Simulation summary

Compound	Space group	Theory	Result	experiment
Cs₂RbBiF₆	Fm-3m	PBE0	calculated energy band gap 6.8 eV	-
NaBTeO5	Cc	DFT-r2SCAN	D_calc 4.94 g/cm3; atomisation energy per atom 4.66 eV/atom	-
MnCoPt₂	I-4m2	r2SCAN+rVV10	net magnetic moment μ 0.6 μB per atom	-
Sn2P2S6	R-3	rev-vdW-DF2	atomic volume 25 A^3/atom	Sn2P2S6 (P21/c): volume 22.66 Å³/atom (diffraction)
Ba₃MgPa₂O₉	Cm	TASK	calculated min. direct gap minus Eg (TASK mGGA) 0.08 eV	-
Cs₂FeNiH₆	Fm-3m	r2SCAN+rVV10	ΔEf 0.1 eV/atom	-
Mg₂As₂O₇	Cm	DFT-HSE06	calculated minimum vertical gap between the valence and conduction bands 2.81 eV	-
CaCoTc₂O₆	R3	r2SCAN+U	largest local moment 2.59 μ_B; saturation magnetic polarisation Js 0.31 T; energy advantage of parallel spin alignment over the best alternative arrangement -171 meV per magnetic atom	-